{"compound": "cubic LiCuMn3Se4", "space_group": "P-43m", "method": "DFT-HSE06", "calculated bandgap energy [eV]": 2.79}
{"compound": "trigonal LiMnOF", "space_group": "P3m1", "method": "r2SCAN+U", "calculated bandgap energy [eV]": 1.93}
{"compound": "rhombohedral NiSc3O6", "space_group": "R-3", "method": "DFT-HSE06", "calculated bandgap energy [eV]": 2.56}
{"compound": "rock-salt CdO", "method": "DFT-HSE06", "calculated bandgap energy [eV]": 0.90, "lab value": "band gap 0.84 eV (100 K, thermoreflectance)"}
{"compound": "tetragonal SrYAlTiO6", "space_group": "P42/n", "method": "DFT-HSE06", "calculated bandgap energy [eV]": 4.73}
{"compound": "orthorhombic K2RuTaO6", "space_group": "Cmmm", "method": "DFT-HSE06", "calculated bandgap energy [eV]": 2.23}
{"compound": "Ag3ScGeO5", "space_group": "P-1", "method": "DFT-r2SCAN", "calculated bandgap energy [eV]": 1.30}
{"compound": "hexagonal Mg5B4", "space_group": "P6/mmm", "method": "DFT-r2SCAN", "calculated bandgap energy [eV]": 0.00}
{"compound": "tetragonal SrCaAgF5", "space_group": "P4/mmm", "method": "DFT-r2SCAN", "calculated bandgap energy [eV]": 2.19}
{"compound": "Zn3Fe2SiS8", "space_group": "Pc", "method": "DFT-HSE06", "calculated bandgap energy [eV]": 2.37}
{"compound": "rhombohedral MgAl2O4", "space_group": "R3m", "method": "DD-r2SCANH", "calculated bandgap energy [eV]": 7.71}
{"compound": "Y3NTe3", "space_group": "Imm2", "method": "DFT-HSE06", "calculated bandgap energy [eV]": 1.71}
{"compound": "orthorhombic CdMnO3", "space_group": "Pnma", "method": "r2SCAN+U", "calculated bandgap energy [eV]": 0.58}
{"compound": "rhombohedral SrMnF6", "space_group": "R-3", "method": "r2SCAN+U", "calculated bandgap energy [eV]": 3.94}
{"compound": "NaAgSiF6", "space_group": "Immm", "method": "DFT-r2SCAN", "calculated bandgap energy [eV]": 3.50}
{"compound": "tetragonal TiSn2O4", "space_group": "P42/mbc", "method": "DFT-HSE06", "calculated bandgap energy [eV]": 1.96, "lab value": "band gap 1.5 eV (powder, surface photovoltage spectroscopy)"}
{"compound": "triclinic Ag5SbPON", "space_group": "P-1", "method": "r2SCAN+rVV10", "calculated bandgap energy [eV]": 0.00}
{"compound": "orthorhombic CdTe", "space_group": "Pnma", "method": "r2SCAN+rVV10", "calculated bandgap energy [eV]": 0.85, "lab value": "CdTe (F-43m): band gap 1.45 eV (bulk)"}
{"compound": "orthorhombic BaSb2Te4", "space_group": "Fdd2", "system": "non-spin-polarized", "method": "HSEsol", "calculated bandgap energy [eV]": 1.27}
{"compound": "triclinic Cs10CrAs14O4I2", "space_group": "P1", "system": "start: HSE06", "method": "GW (G0W0 from HSE06)", "calculated bandgap energy [eV]": 2.51}
{"compound": "MgSbTe", "space_group": "Cm", "method": "r2SCAN+rVV10", "calculated bandgap energy [eV]": 0.00}
{"compound": "tetragonal TcNiSi2", "space_group": "P4/mmm", "method": "DFT-r2SCAN", "calculated bandgap energy [eV]": 0.00}
{"compound": "monoclinic ThZr5Ni2", "space_group": "Cm", "method": "DFT-r2SCAN", "calculated bandgap energy [eV]": 0.00}
{"compound": "hexagonal MnRh2O5H", "space_group": "P-6m2", "method": "r2SCAN+rVV10", "calculated bandgap energy [eV]": 0.50}
{"compound": "cubic ScBe4Al", "space_group": "F-43m", "method": "DFT-r2SCAN", "calculated bandgap energy [eV]": 0.00}
{"compound": "InAlSn3N4", "space_group": "P1", "method": "DFT-r2SCAN", "calculated bandgap energy [eV]": 0.00}
{"compound": "BaCo2O4", "space_group": "I41/a", "method": "DFT-HSE06", "calculated bandgap energy [eV]": 2.59}
{"compound": "monoclinic Ag2AlO(BO3)", "space_group": "P21", "method": "DFT-r2SCAN", "calculated bandgap energy [eV]": 1.37}
{"compound": "monoclinic HfZr2C", "space_group": "Cm", "method": "DFT-r2SCAN", "calculated bandgap energy [eV]": 0.00}
{"compound": "ZnWN2", "space_group": "R3m", "method": "DFT-HSE06", "calculated bandgap energy [eV]": 1.09}
{"compound": "monoclinic Ta2NiH3", "space_group": "Cc", "method": "DFT-r2SCAN", "calculated bandgap energy [eV]": 0.00}
{"compound": "hexagonal KZnSb", "space_group": "P63/mmc", "method": "G0W0 with spin-orbit coupling", "calculated bandgap energy [eV]": 1.30}